DFT results

Crystal; Symmetry; Case; Functional; Volume [Å³/atom]; expt.
Cu3Sn; Pmmn; -1.6% biaxial strain in the (001) plane; DFT-PBE; 14.5; unstrained Cu3Sn (Pmmn): volume 14.05 Å³/atom (diffraction)
Ge2Si3; C2/m; +2% biaxial strain in the (001) plane; PET-MAD-S 1.6 (machine-learned potential); 21.7; -
SnWO5; Pmc21; -; DFT-PBE; 16.6; -
TiTaGe2; Amm2; -; DFT-PBEsol; 16.1; -
NaMgHBr2; Pmmm; -; PBEsol+D3(BJ); 20.2; -
In4B2P3Sb2As; Cm; -; PET-OMAD-S (machine-learned potential); 21.0; -
W2Mo2Se7Te; P3m1; +2% biaxial strain in the (0001) plane; PBE+D3(BJ); 21.0; -
ScGaAlN3; I4mm; -3% biaxial strain in the (001) plane; MS2; 9.5; -
LiNaO; I4/mmm; -; MACE-MPA-0+D3(BJ) (machine-learned potential); 14.2; -
germanium antimonide; Fm-3m; -; DFT (LDA); 23.2; -
CaH2O2; P-3m1; +1.5% biaxial strain in the (0001) plane; PBE+D3(BJ); 10.8; unstrained CaH2O2 (P-3m1): volume 11.04 Å³/atom (diffraction)
LiHg2Al2; P4/nmm; -; PET-OMAD-S (machine-learned potential); 20.9; -
TiTaMoSi6; P2; -; WC; 13.9; -
hexagonal Na3Sb; P63/mmc; -; DFT-PBEsol; 28.8; volume 29.48 Å³/atom (diffraction)
Ta5NbN6; P-6; -; LAK; 11.8; -
silver cobalt oxide; R-3m; -; DFT-PBEsol; 10.4; -